Calculated properties

## Ag₂In(11-20) (R-3m), d_slab = 7.8 Å
r2SCAN results
E_vac − E_F: 4.14 eV

## CrAs (Pnma)
LDA results
total magnetic moment per atom: 1.24 μB per atom
experiment: CrAs (zincblende, F-43m): saturation moment per atom 1.5 μB (film, 300 K, epitaxial on GaAs(001), field in plane, SQUID magnetometry)

## low quartz (SiO₂), (0001) slab, d_slab = 10.9 Å
PBE+D4 results
E_vac − E_CBM: 4.57 eV
experiment: SiO2 (amorphous): electron affinity 0.9 eV (298 K)

## zinc-blende GaP(110) (F-43m), d_slab = 15.4 Å
PBEsol results
E_vac − E_CBM: 4.30 eV
experiment: electron affinity 3.74 eV ((110) face, photoemission ionisation energy less the band gap)

## GeP (C2/m), sheet, 2 layers
PBE+D3 results
E_vac − E_CBM: 4.42 eV

## Ge₄SnSiN₈ (P1), neutral N vacancy defect (site 2 of 8), supercell size: 28 atoms
r2SCAN+D3(BJ) results
remark: doubtful
total spin magnetic moment of the cell: 1 Bohr magnetons

## Li3Ag3Sn2 (Pmm2)
r2SCAN+SOC results
electronic DOS in a window of about ±0.4 eV centered on the Fermi energy: 0.258 states/eV per atom

## MgCdIn₄O₈ (F-43m)
PBEsol results
bulk modulus B: 141 GPa

## In4Al3GaAs4Sb4 (R3m)
PET-MAD-S 1.6 (machine-learned potential) results
atomic volume: 28.8 Å³/atom

## ScHfRu₂ (P4/mmm)
PET-OMAD-S (machine-learned potential) results
elastic stiffness coefficient c44: 53.90 GPa
Poisson's ratio (Voigt–Reuss–Hill average): 0.305
isotropic aggregate V_P: 4.894 km s⁻¹
transverse sound velocity v_t of the polycrystalline aggregate: 2.594 km s⁻¹
Θ_D (elastic): 341.5 K

## cinnabar-type HgSe(10-10) (P3₁21), d_slab = 13.5 Å
LDA results
E_vac − E_CBM: 4.97 eV

## InAlAsP (Cm)
PBEsol results
enthalpy of formation: -0.33 eV/atom

## chalcopyrite ZnSiP2 (I-42d), neutral Zn-on-P antisite, 32-atom cell
PBE results
remark: doubtful
total spin magnetic moment of the cell: 0.101 Bohr magnetons
largest local spin magnetic moment μ_spin: 0.006 Bohr magnetons

## TiRuNiAl(110) (P4mm), d_slab = 4.3 Å
PBE results
E_vac − E_F: 4.51 eV

## wurtzite MgO (P63mc), (10-10) surface, 5.7 Å film
MS2 results
ionization energy: 5.62 eV
experiment: MgO (Fm-3m): ionisation energy 6.7 eV (MIES)

## ordered Mg₀.₈₇₅Zn₀.₁₂₅O (C2/m), neutral O vacancy defect (site 1 of 4), relative to the pure elements, supercell of 32 atoms
LDA results
remark: doubtful: it includes the strain energy of another functional's geometry
formation energy: 7.43 eV